Simulation summary

Mg2GeO4 (Fd-3m), +2% biaxial strain in the (110) plane, other dimensions held
functional: GLLB-SC
CBM effective mass: 0.39 m₀

Si5C4Ge (P3m1)
functional: LDA
DOS near E_F (about ±0.2 eV): 0.135 states/eV per atom

CsH2PO3Te (Cm)
functional: PBEsol
⟨d_NN⟩ (Cs site, 4-fold coordination): 3.203 Å

MgCu2Se2 (P-4m2), +1% uniaxial strain along [100]
functional: PBE
length of lattice vector c: 5.329 Å
theoretical density: 5.057 g/cm³
average nearest-neighbor distance ⟨d_NN⟩: 2.546 Å
shortest Se–neighbor distance in the first coordination shell: 2.516 Å
distance from Se to its farthest first-shell neighbor: 2.616 Å
strain averaged over the two transverse directions: -0.349 %

Rb2PdI6 (Fm-3m), +1.5% uniaxial strain along [111]
functional: PBEsol
calculated bandgap: 0.00 eV

CaMnGa3 (P4/mmm)
functional: PBE
a: 6.532 Å
length of lattice vector c: 6.608 Å

YSc2In3N6 (P3m1), +1% isotropic strain within the (0001) plane
functional: PBEsol
E_strained − E_unstrained: 3.103 meV per atom
mean in-plane stress σ_∥ (positive = tensile): 4.025 GPa

Fe7CoCr4O16 (P-4m2)
functional: PBE+U
net magnetic moment μ: 0.61 μB per atom

ceria (CeO2) (Fm-3m)
functional: HSE06
calculated bandgap: 3.49 eV
lab value: band gap = 3.25 eV (fluorite, powder, diffuse reflectance)

CuS (P63mc), pressure: 12 GPa
functional: PET-MAD-S 1.6 (machine-learned potential)
volume: 15.6 Å^3/atom
lab value: CuS (P63/mmc) at ambient pressure: volume = 17.01 Å³/atom (diffraction)

TiSiC2 (P3m1), +1% isotropic strain within the (0001) plane
functional: LDA
E_strained − E_unstrained: 1.838 meV per atom
mean in-plane stress σ_∥ (positive = tensile): 2.796 GPa

GeS, sheet, -1.5% biaxial strain in its plane
functional: PBEsol
electron affinity: 3.52 eV

MgCdCl4, two-dimensional crystal, uniaxial ΔL/L_0 = +2% along the in-plane direction orthogonal to a shortest lattice vector
functional: HSE06@PBE
calculated bandgap: 5.81 eV

LaTiBiO6 (P312)
functional: SevenNet-l3i5 (machine-learned potential)
E_f: -2.33 eV/atom

2H-WTe2
functional: LDA+SOC
CBM effective mass: 0.38 m₀

zinc-blende BP (F-43m), +2.4% biaxial strain in the (001) plane, other dimensions held
functional: GLLB-SC
calculated bandgap: 1.46 eV
lab value: unstrained BP (F-43m): band gap = 2.1 eV

Ca2Au2Pb (P4/mbm)
functional: PBE
DOS near E_F (about ±0.2 eV): 0.412 states/eV per atom

vacancy-ordered double perovskite Cs2HfCl6
functional: AM05
volume: 33.8 Å^3/atom

NbO2 (P42/mnm), constrained to the RuO2 lattice
functional: LDA
lowest Γ-point phonon frequency excluding acoustic modes (imaginary reported as negative): -169.8 cm^-1

1T-HfSe2 (P-3m1), -1% uniaxial strain along [11-20]
functional: PBEsol0
calculated bandgap: 1.55 eV
lab value: unstrained HfSe2 (CdI2 type, P-3m1): band gap = 1.13 eV (indirect, optical absorption)

Mn2PAs (Pmn21), -3% isotropic strain within the (001) plane
functional: PBEsol
volume: 12.1 Å^3/atom

ZnMgFeH6 (F-43m)
functional: HSE06
calculated bandgap: 3.98 eV

tetragonal YOCl
functional: HSE06@PBE
calculated bandgap: 6.55 eV

SrAg2ZrSn2 (R3m)
functional: rev-vdW-DF2
E_f: -0.32 eV/atom

NiN6H12O4 (C2/m), uniaxial strain ∥ [010]: +3.6%
functional: HSE03
largest local magnetic moment (spin contribution): 1.634 μ_B

Ga4Al2N3P3 (P3m1)
functional: SevenNet-l3i5 (machine-learned potential)
volume: 15.8 Å^3/atom

Fe3Co4Pt (Cmmm)
functional: AM05
remark: doubtful: it includes the strain energy of another functional's geometry
E_f: -0.01 eV/atom

WSe3 (P4/ncc)
functional: PBE+D3(BJ)
E_f: -0.02 eV/atom

LiPt4Au2Cd (Pmmm), +1.2% biaxial strain in the (001) plane
functional: PET-MAD-S 1.6 (machine-learned potential)
E_strained − E_unstrained: 1.751 meV per atom
mean in-plane stress σ_∥ (positive = tensile): 1.413 GPa

HgSb3 (Pm-3m)
functional: LDA
volume: 25.4 Å^3/atom

GeSc2SeTe3 (Imm2), +3% isotropic strain within the (100) plane
functional: PBE
hole effective mass (harmonic mean over directions): 0.297 m₀
E_strained − E_unstrained: 14.64 meV per atom
mean in-plane stress σ_∥ (positive = tensile): 2.485 GPa

Nb3Mo3Al2 (R32), +2% isotropic strain within the (0001) plane
functional: PBE
DOS near E_F (about ±0.2 eV): 0.919 states/eV per atom
E_strained − E_unstrained: 10.63 meV per atom
mean in-plane stress σ_∥ (positive = tensile): 5.060 GPa